crystal, symmetry, method, remark, formation energy [eV/atom], measured
ZnInLaTeSe₂, Pm, SOGGA, doubtful: it includes the strain energy of another functional's geometry, -0.88, -
praseodymium oxysulfide, P3̄m1, MS-B86bl, doubtful: the cell isn't fully relaxed, -3.14, "formation enthalpy = -1743 kJ/mol (powder, average of compiled experimental values)"
iridium lithium copper germanide Ir₈Li₃CuGe₄, I4/mmm, DFT-PBEsol, -, -0.19, -
lutetium gallium chloride LuGaCl₆, C2, DFT-r2SCAN, doubtful: it includes the strain energy of another functional's geometry, -1.90, -
Zr6NiGa2, P-62m, SevenNet-l3i5 (machine-learned potential), -, -0.42, -
Ta₄OsFe₃ intermetallic, P4/mmm, r²SCAN+rVV10, -, -0.17, -
cesium silver carbide CsAgC₂, P4₂/mmc, DFT (LDA), doubtful: it relaxed to a cell whose proportions differ from the given one's by over 8%, 0.48, -
germanium antimonide, Pmna, r²SCAN+SOC, doubtful: it includes the strain energy of another functional's geometry, 0.34, -
NbRh₂Co intermetallic, P4/mmm, DFT (LDA), doubtful: it includes the strain energy of another functional's geometry, -0.43, -
vanadium nickel germanide VNi₂Ge, P2₁/m, DFT-r2SCAN, -, -0.23, -
lanthanum rhenium boride LaRe₂B₂, I4/mmm, DFT (LDA), -, -0.13, -
silver tin bismuth arsenide Ag₁₂Sn₂BiAs, I4/mmm, BEEF-vdW, doubtful: it includes the strain energy of another functional's geometry, 0.06, -